Calculated properties

## MgS<sub>2</sub> [Pnnm]
DFT-PBEsol results
modulus of rigidity (Hill average): 31.22 GPa
VRH Young's modulus: 80.62 GPa
Poisson's ratio (Hill): 0.291
longitudinal wave velocity of the polycrystalline aggregate: 6.428 km s⁻¹
shear sound speed (polycrystalline): 3.489 km s⁻¹

## Pb<sub>3</sub>Co<sub>2</sub>Mn [Cmmm]
DFT-r2SCAN results
net spin moment: 1.22 μ_B/atom

## NiRuLaCa [Amm2]
PET-OMat-S (machine-learned potential) results
remark: without LO-TO splitting
maximum zone-center phonon frequency (no LO-TO splitting): 246 cm-1

## Pd<sub>2</sub>LaBaSb<sub>2</sub> [P-3m1]
PET-OMat-S (machine-learned potential) results
bulk elastic modulus: 62 GPa

## Zn<sub>3</sub>AuZr<sub>4</sub> [P4/mmm]
PET-OMat-S (machine-learned potential) results
remark: without LO-TO splitting
maximum zone-center phonon frequency (no LO-TO splitting): 184 cm-1

## MnLiSb [P4/nmm]
DFT-HSE06 results
remark: not the ground state; doubtful
formation energy per atom: -0.48 eV per atom

## HfTaNbC3 [P-3m1]
DFT-PBEsol results
V/N: 11.4 Å^3/atom

## AgCuBaO<sub>2</sub> [C2/c]
optB86b-vdW results
conduction-band effective mass: 1.28 m_e

## Cu<sub>3</sub>Pt [R-3m], using the PtNi<sub>3</sub> cell parameters
DFT-r2SCAN results
average DOS within approximately ±0.2 eV of the Fermi level: 0.312 states/eV per atom
average electron speed at the Fermi level: 9.210 10⁵ m/s

## ZrNi2P2 [I4/mmm], +1% biaxial strain in the (100) plane
DFT-HSE06 results
remark: without LO-TO splitting
maximum zone-center phonon frequency (no LO-TO splitting): 470 cm-1

## Hg<sub>3</sub>Ti<sub>2</sub>Hf [P4/mmm]
PET-OMat-S (machine-learned potential) results
lowest Γ-point phonon frequency excluding acoustic modes (imaginary reported as negative): 58.39 cm-1

## RuZr<sub>2</sub> [I4/mmm]
vdW-DF3-opt1 results
formation energy per atom: -0.43 eV per atom

## Zn [Fm-3m]
RPA@r2SCAN results
total energy relative to the hexagonal close-packed (A3) phase: 12.28 meV per atom

## GaIn<sub>3</sub>PSb<sub>3</sub> [Pm], applied [001]–[010] shear of +4.5%
DFT-r2SCAN results
lowest Γ-point phonon frequency excluding acoustic modes (imaginary reported as negative): 31.10 cm-1

## MgCaBaTe<sub>3</sub> [Cmcm], under biaxial strain of +3% in the (100) plane, other dimensions fixed
DFT-PBEsol results
energy difference ΔE with respect to the unstrained lattice: 9.616 meV per atom
mean in-plane normal stress in the tension-positive convention: 1.415 GPa

## Zr<sub>3</sub>O [R-3c]
MACE-MPA-0 (machine-learned potential) results
V/N: 18.5 Å^3/atom
observed: volume 17.83 Å³/atom (diffraction)